* HfGeN2O in Cc, no. 9: DFT (PBEsol) (remark: without LO-TO splitting) top zone-centre optical mode 891 1/cm
* Sc3RuCo2Sn3 in P-62m, no. 189: vdW-DF2 (remark: doubtful: it includes the strain energy of another functional's geometry) formation energy per atom -0.21 eV atom⁻¹
* La2Ni4GeP3 in P-4m2, no. 115, Sb on the Ge site, 1/4 substitution: MS1 energy of substitution 0.87 eV
* ZrGe2Si3N8 in Cc, neutral Ge interstitial, 28-atom cell: HSE06 hybrid DFT calculated widest band gap in the vicinity of the Fermi level 2.295 eV, calculated HOMO-LUMO gap 1.281 eV
* Al5P2Sb3(11-20) surface in R3m, no. 160, 6.2 Å thick layer: DFT-LDA electron affinity 5.10 eV
* Rh3NiAl4 in P4/mmm: r2SCAN meta-GGA N(E) within ~0.4 eV of EF 0.352 states/eV per atom
* Ti3Mo2Ni in P4/mmm, no. 123: DFT-LDA N(E) within ~0.4 eV of EF 1.103 states/eV per atom
* Y3Au2Zn3, (010) film, about 10 Å thick (on the ordered crystal's own axes), with Gd for the outermost Y: r2SCAN meta-GGA work function Φ 3.13 eV
* α-UO3 in P-3m1, P substituting for O (2-fold site), 1 in 27: HSE06 hybrid DFT calculated widest band gap in the vicinity of the Fermi level 0.681 eV, calculated HOMO-LUMO gap 0.276 eV, total magnetization of the cell 1 μ_B, largest local magnetic moment (spin contribution) 0.421 μ_B [experiment: UO3 (P-3m1): band gap 2.26 eV (film, UV-vis spectroscopy)]
* Au7Zn2Ga2(010) surface in Imm2, no. 44, 18.5 Å thick layer: HSE06 hybrid DFT (remark: doubtful: it includes the strain energy of another functional's geometry) surface energy σ 0.61 J/m^2
* AgSn4Se5 in I4/m, no. 87: r2SCAN+D3(BJ)+SOC (remark: doubtful: it includes the strain energy of another functional's geometry) formation energy per atom -0.38 eV atom⁻¹
* Ba5Ca in P4/mmm, no. 123: vdW-DF2 calculated bandgap 0.00 eV
* Pd2Au2AgCu2(001) surface in C2/m, no. 12, 5.9 Å thick layer: BEEF-vdW work function Φ 4.80 eV
* VSiSb in P4/nmm, no. 129: WC N(E) within ~0.4 eV of EF 0.313 states/eV per atom
* Cu4Si(110) surface in I4/m, no. 87, 7.9 Å thick layer: DFT (PBEsol) surface energy σ 1.85 J/m^2
* 2H beta-gallium selenide: HSE06 hybrid DFT calculated widest band gap in the vicinity of the Fermi level 1.918 eV, calculated HOMO-LUMO gap 1.918 eV [experiment: band gap 2.0 eV]
* TaNb14Sn in P4/mmm, no. 123, neutral vacancy on the Nb sublattice (site 4 of 5), 32 atoms per supercell: HSE06 hybrid DFT N(E) within ~0.4 eV of EF 0.823 states/eV per atom
* lithium oxide in P42/mnm, no. 136, S on the O site, 1/8 substitution: HSE06 hybrid DFT (remark: doubtful) energy of substitution 2.34 eV
* Sr7Ca3 in P-1, no. 2: DFT (PBEsol) bulk modulus 14 GPa
* Ta8Pt(001) surface in Fmmm, no. 69, 13.6 Å thick layer: r2SCAN meta-GGA work function Φ 4.77 eV
* ZnTe in R-3m, sheet, 1 layer: mTASK direction-averaged hole mass mh (harmonic mean) 0.265 m₀
* Ag2MnSiS4 in I-42m, no. 121: r2SCAN meta-GGA (remark: doubtful: two programs disagree under PBEsol) CBM effective mass 0.79 m₀
* RbNaTa2O6 in P4/mmm, no. 123, neutral H in an interstitial position, pure-element reservoirs, 30-atom supercell: SCAN (remark: doubtful: it includes the strain energy of another functional's geometry) formation energy 1.02 eV
* ScZr12Zn3 in P4/mmm, W substituting for Zr (site 3 of 5), 1 in 24: MACE-MPA-0 (machine-learned potential) energy of substitution 0.91 eV
* CsScCdBr6(11-20) surface in P312, no. 149, 3.5 Å thick layer: r2SCAN meta-GGA (remark: doubtful: it includes the strain energy of another functional's geometry) surface energy σ 0.13 J/m^2
* Co2PtPdSi2 in P4mm, no. 99: DFT (PBEsol) lattice parameter a 3.528 angstrom, lattice constant c 5.977 angstrom
* ScAuAg(100) surface in P4/nmm, no. 129, 8.8 Å thick layer: r2SCAN+SOC N(E) within ~0.2 eV of EF 0.532 states/eV per atom
* CaRu2CP in Cmcm, (100) surface, 7.5 Å film: r2SCAN meta-GGA surface energy σ 1.78 J/m^2
* CoPtCuAl5(110) surface in P4mm, no. 99, 10.0 Å thick layer: HSE12s N(E) within ~0.2 eV of EF 0.286 states/eV per atom, spin polarization P close to the Fermi level 2.63 %, largest local magnetic moment (spin contribution) 1.831 μ_B
* SnAs in R3m: r2SCAN+D3(BJ) formation energy per atom -0.06 eV atom⁻¹
* MgScIr2Ga2 in P-3m1, (11-20) surface, 6.5 Å film: HSE06 hybrid DFT N(E) within ~0.2 eV of EF 0.332 states/eV per atom
* V2MnBr6 in C2/m, sheet, 1 layer: PBEsol+DMFT (remark: not the ground state) largest persistent d-electron local moment in the paramagnet 4.873 μ_B, maximum short-time (τ = 0) d-shell moment 4.886 μ_B